First-principles data

[r2SCAN] monoclinic Ca2Ge2F [C2/m]: density = 3.84 g/cm³, cohesive energy = 4.24 eV/atom, states at Fermi level = 0.17 per eV per atom
[r2SCAN] Cu2CdO2 [C2/c]: magnetic moment = 0.00 μB/atom
[r2SCAN] VMnFeGe [F-43m]: formation energy = -0.12 eV/atom
[r2SCAN+U] rhombohedral Cs3W2Cl9 [R3m]: magnetic moment = 0.00 μB/atom
[HSE06] monoclinic Cs2TiS3 [C2/m]: theoretical band gap = 2.55 eV
[HSE06] orthorhombic La2ZnO4 [Cmce]: theoretical band gap = 3.29 eV
[r2SCAN+rVV10] orthorhombic CsOsWO6 [Imma]: theoretical least direct gap = 0.86 eV
[r2SCAN+U] tetragonal BaMoO3 [P4/mmm]: formation energy = -2.62 eV/atom [measured: BaMoO3 (Pm-3m): formation enthalpy = -1227 kJ/mol (give or take 0.031, at 298 K, by bomb calorimetry and emf)]
[HSE06] hexagonal ordered MgTe0.25Se0.75 [P-6m2]: theoretical least direct gap = 2.10 eV
[HSE06] monoclinic terbium niobate [C2/m] (remark: 4f levels left out): theoretical band gap = 4.94 eV
[HSE06] monoclinic Li2FeO3 [Cc]: theoretical least direct gap = 2.18 eV, density = 3.88 g/cm³
[r2SCAN] tetragonal CsTlSr2Cl6 [I4/mmm]: density = 4.06 g/cm³, cohesive energy = 3.73 eV/atom
[r2SCAN] monoclinic Eu2TiO5 [P21/m]: theoretical least direct gap = 0.23 eV
[DD-r2SCANH with spin-orbit coupling] orthorhombic potassium metaarsenate [P212121]: excess of the least direct gap over the band gap by DD-r2SCANH = 0.05 eV
[PBE] hexagonal lanthanum phosphate [P6222]: theoretical least direct gap = 4.79 eV [measured: LaPO4 (P21/c): band gap = 8.7 eV]
[r2SCAN] cubic Gd3PbN [Pm-3m]: magnetic moment = 0.00 μB/atom
[r2SCAN+rVV10] monoclinic KOH·H2O [Cm]: volume = 10.2 Å³/atom
[HSE06] trigonal Ag2SnF6 [P-31m]: theoretical band gap = 3.16 eV
[PBE] cubic Gd2ZnIn [Fm-3m]: formation energy = -0.43 eV/atom
[r2SCAN with spin-orbit coupling] tetragonal lead tetrafluoride [I41/amd]: spin splitting at the valence edge in r2SCAN = 0.000 meV, Rashba coefficient of the valence edge in r2SCAN = 0.00 eV Å, spin splitting at the conduction edge in r2SCAN = 0.000 meV, Rashba coefficient of the conduction edge in r2SCAN = 0.00 eV Å, valley splitting of the valence edge in r2SCAN = 0.000 meV
[RPBE] monoclinic (S4)(PF6)2 [C2/m], compare: mixture: band gap in RPBE = 2.07 eV
[r2SCAN+rVV10] rhombohedral Y2Mn3Cu [R-3m]: growth of the moments for 1% more volume = 0.72 %
[r2SCAN+U] rhombohedral Ra3CoO5 [R3c]: formation energy = -2.24 eV/atom
[r2SCAN] cubic SiAsH [P213]: density = 3.31 g/cm³, energy above competing phases = 60 meV/atom, cohesive energy = 3.31 eV/atom